hexagonal tungsten disulphide (P6_3/mmc), uniaxially strained by +2% along [11-20] | PBE+D3(BJ) | E_strain: 4.933 meV per atom | uniaxial stress σ (positive in tension): 4.432 GPa
NaBiO3 (R3c) | GW (G₀W₀@PBEsol) | calculated bandgap: 1.43 eV; vs observed: NaBiO3 (R-3): band gap 2.6 eV
CuPt-ordered In2AsSb (R3m) | GGA-PBE | atomic volume: 33.0 Å3/atom
tetragonal Sr2IrCoO6 (I4/m) | LDA | calculated bandgap: 0.00 eV
cubic LiCaSnNbO6 (F-43m) | GGA-PBEsol | minimum optical phonon frequency ω_min at the Γ point (imaginary modes negative): -209.3 cm-1
α-Ta2C (P-3m1), +1% biaxial strain in the (0001) plane | GGA-PBE (remark: without LO-TO splitting) | highest phonon wavenumber at q = 0 (without LO–TO splitting): 633 cm-1
Hg6Se5Te (R3) | LDA | atomic volume: 29.0 Å3/atom
monoclinic ScSbSeTe2 (P2_1/m) | r2SCAN+D3(BJ) | lattice parameter a: 7.384 Å | lattice parameter b: 4.050 Å | lattice parameter c: 10.44 Å | density: 5.517 g cm⁻³ | average nearest-neighbor distance: 2.764 Å | lattice angle β of the conventional cell: 105.1 °